DFT-PBEsol gives PtMoO4 (platinum molybdenum oxide) in P2/c, #13 a formation energy of -1.31 eV per atom.
DFT-PBEsol predicts that ZnSb2O6 in C2/m, #12 has a formation energy of -1.35 eV per atom.
LAK gives intermetallic VCrFe in P4/nmm, #129 (remark: doubtful) a formation energy of 0.13 eV per atom.
Experimentally, NaTaO3 (Pnma) has a formation enthalpy of -1378 kJ/mol (orthorhombic perovskite, powder, 298 K, oxide melt solution calorimetry with thermochemical cycle). MACE-MPA-0+D3(BJ) (machine-learned potential) gives orthorhombic perovskite NaTaO3 in Pnma, #62 a formation energy of -2.87 eV per atom.
MACE-MPA-0 (machine-learned potential) predicts that CdSc2CSn in P4/mmm has a formation energy of -0.36 eV per atom.
r2SCAN+D3(BJ) predicts that PSe2 in R-3m, #166 has a formation energy of 0.02 eV per atom.
PET-MAD-S 1.6 (machine-learned potential) predicts that Sr4SnS5 (strontium tin sulfide) in I4/m, #87 has a formation energy of -2.08 eV per atom.
DFT-HSE06 gives intermetallic PtCo5 in P-62m, #189 (remark: doubtful: it includes the strain energy of another functional's geometry) a formation energy of -0.08 eV per atom.
DFT-PBEsol gives Mg3Zn3Se4Te2 in P3m1 a formation energy of -0.79 eV per atom.
DFT (LDA) predicts that InAl2NSb2 in Cm, #8 has a formation energy of -0.36 eV per atom.
DFT (LDA) predicts that CaFeNiSi2 (calcium iron nickel silicide) in C2, #5 (remark: doubtful: it includes the strain energy of another functional's geometry) has a formation energy of -0.67 eV per atom.
BLYP predicts that Ti4NiGaN2 (titanium nickel gallium nitride) in P-6m2, #187 (remark: doubtful: it includes the strain energy of another functional's geometry) has a formation energy of -1.14 eV per atom.
DFT-PBEsol gives intermetallic Sc4Ir2Mg in R-3m, #166 a formation energy of -0.63 eV per atom.
DFT-HSE06 predicts that intermetallic Ti3Ga2 in P4/mbm, #127 has a formation energy of -0.42 eV per atom.
DFT-r2SCAN gives Fr9SbP2 in Immm, #71 a formation energy of -0.25 eV per atom.
DFT-HSE06 gives CaEuMg4Cu4 in P-1 a formation energy of -0.09 eV per atom.